Computed values

r2SCAN predicts that rutile-type ZnF2 (no spin) has an average volume per atom of 11.5 Å³ per atom. Experiment gives ZnF2 (P42/mnm) a volume of 11.55 Å³/atom (diffraction).
r2SCAN gives LaAcAl2O6 (Fm-3m, cubic) an average volume per atom of 11.2 Å³ per atom.
r²SCAN+rVV10 predicts that K3InP2 (Ibam, orthorhombic) has an average volume per atom of 30.8 Å³ per atom.
r2SCAN gives Mo2O6·H2O (R3, rhombohedral) an average volume per atom of 13.5 Å³ per atom.